DFT results

We ran DFT-HSE06 on AsIn4NP2 in R3m, no. 160 and found that its bulk modulus B_0 is 73 GPa.
When CaO6PbTi2 in Amm2, no. 38 is calculated with PET-OMAD-S (machine-learned potential), the bulk modulus B_0 is 82 GPa.
When CsHNaP in P3m1, no. 156 is calculated with MACE-MPA-0 (machine-learned potential), the bulk modulus B_0 is 16 GPa.
We ran DFT-PBEsol on O3Y2 in R-3c, no. 167 and found that its bulk modulus B_0 is 147 GPa. In experiments on O3Y2 (Ia-3), the bulk modulus is 146 GPa (powder, equation of state).
We ran PET-OMat-S+D3(BJ) (machine-learned potential) on Ba2Cl2MgS2 in I4/mmm, no. 139 and found that its bulk modulus B_0 is 41 GPa.
We ran DFT-PBEsol on LuAsTe in P4/nmm and found that its bulk modulus B_0 is 76 GPa.
When PSSeZr2 in P2/m, no. 10 is calculated with optPBE-vdW, the bulk modulus B_0 is 42 GPa.
We ran DFT-PBEsol on K2Li2SeTe in P4mm, no. 99 and found that its bulk modulus B_0 is 23 GPa.
We ran PET-OMAD-S (machine-learned potential) on BaGaRh2 in R-3m, no. 166 and found that its bulk modulus B_0 is 54 GPa.
We ran DFT-r2SCAN on Mg2O4V in C2/m, no. 12 and found that its bulk modulus B_0 is 149 GPa.
We ran PET-OMAD-S (machine-learned potential) on RuV5 in Cmmm, no. 65 and found that its bulk modulus B_0 is 204 GPa.
We ran DFT-PBEsol on CaRuSn in P4/nmm, no. 129 and found that its bulk modulus B_0 is 60 GPa.
When Al3As2P in P6_3mc, no. 186 is calculated with PET-MAD-S 1.6 (machine-learned potential), the bulk modulus B_0 is 73 GPa.
When AgCdY2 in Fm-3m, no. 225 is calculated with DFT (LDA), the bulk modulus B_0 is 76 GPa.
We ran PET-OMAD-S (machine-learned potential) on Cs2BaCaZnSe4 in Cm and found that its bulk modulus B_0 is 17 GPa.
When GaSiSnSr2 in Pm, no. 6 is calculated with DFT-PBEsol, the bulk modulus B_0 is 43 GPa.
We ran DFT-PBEsol on ScGaAl in P-6m2 and found that its bulk modulus B_0 is 91 GPa.
When AuHf2Ru in Fm-3m, no. 225 is calculated with DFT-PBEsol, the bulk modulus B_0 is 183 GPa.
When BaMnNiSbAs in C2221 is calculated with SevenNet-l3i5 (machine-learned potential), the bulk modulus B_0 is 47 GPa.
We ran MACE-MPA-0 (machine-learned potential) on Ag3In3Ti2Zn3Zr in Cmm2, no. 35 and found that its bulk modulus B_0 is 83 GPa.
We ran DFT-PBEsol on TaCuAl in Imma and found that its bulk modulus B_0 is 184 GPa.
We ran DFT-PBEsol on C4NbSi3 in P3m1, no. 156 and found that its bulk modulus B_0 is 212 GPa.
We ran DFT-PBEsol on Ti4NiGaC2 in P-6m2 and found that its bulk modulus B_0 is 166 GPa.
When MgZn4SSe4 in I-4m2 is calculated with DFT-PBEsol, the bulk modulus B_0 is 63 GPa.